Ba8RhAu4 (space group R-3m), neutral Rh-on-Au antisite (site 1 of 2), 26-atom cell, from the pure elements by PET-OMAD-S (machine-learned potential) -> ΔE$_{f}$ 1.64 eV
Zn$_{2}$Cl$_{3}$Br (space group Pmm2), antimony atom occupying a zinc lattice site (next to 2 Br and 2 Cl), site fraction 1/8 by r2SCAN+D3(BJ) -> a 3.831 Å, b lattice parameter 3.722 Å, c 11.19 Å, mean distance between the dopant and its 4 nearest neighbours 2.818 Å, change in average atomic volume 6.769 %
Mg$_{2}$HgSnS$_{3}$Te (space group Imm2) by r2SCAN-L -> electronic DOS in a window of about ±0.4 eV centered on the Fermi energy 0.142 states/eV per atom
alpha-SnSe (space group Pnma), sheet, 3 layers by rev-vdW-DF2 -> ionisation energy 4.53 eV [observed: SnSe (orthorhombic (GeS-type, Pnma)): ionisation energy 4.92 eV ((100) face, XPS secondary cut-off)]